Calculated properties

- HfSn2F8 (C2/m): HSE06 computed energy gap 5.06 eV
- LaCu2Al3 (P6/mmm): r²SCAN computed energy gap 0.00 eV
- zirconium niobium oxide (Zr7NbO16) (P1, No. 1): HSE06 computed energy gap 1.71 eV
- Cs8AgCu16V7Se32 (P1, No. 1): r²SCAN+rVV10 computed energy gap 0.00 eV
- ordered Ga0.25Al0.75Sb (P-43m, No. 215): QSGW computed energy gap 1.45 eV
- Hg3SeS2 (C2, No. 5): HSE06 computed energy gap 2.09 eV
- titanium vanadium carbide (TiVC2) (R-3m, No. 166): r²SCAN computed energy gap 0.00 eV
- La36W5AsO72 (P-1): HSE06 computed energy gap 0.87 eV
- ZnTiTa2O8 (P2): HSE06 computed energy gap 4.49 eV
- Mg2CoGa3 intermetallic (P63/mmc, No. 194): r²SCAN computed energy gap 0.00 eV
- K4BaI6 (R-3c): r²SCAN+rVV10 computed energy gap 4.21 eV
- AgPbSbTe3 (P3m1, No. 156): r²SCANh computed energy gap 0.66 eV
- B4 magnesium selenide, start: r²SCAN: GW (G₀W₀@r²SCAN) computed energy gap 4.61 eV; vs experiment: MgSe (zinc blende, F-43m): band gap 4.05 eV (300 K)
- Nd4O4Se3 (Amm2, No. 38): HSE06 (remark: 4f levels left out) computed energy gap 2.18 eV; vs experiment: band gap 1.87 eV (diffuse reflectance)
- ScAgPo2 (P3m1, No. 156): HSE06 computed energy gap 0.99 eV
- ordered In1.5Ga0.5O3 (Ia-3, No. 206): DD-r²SCANH with spin-orbit coupling computed energy gap 3.66 eV
- trirutile-type magnesium tantalate: HSE06 computed energy gap 4.44 eV; vs experiment: band gap 4.28 eV (absorption edge in optical transmission)
- hafnium silicide (HfSi53) (F-43m, No. 216): HSE06 computed energy gap 1.21 eV
- Ga3SiCN3 (Pm, No. 6): HSE06 computed energy gap 3.82 eV
- scandium zirconium nitride (Sc4ZrN4) (R-3m, No. 166): r²SCANh computed energy gap 0.00 eV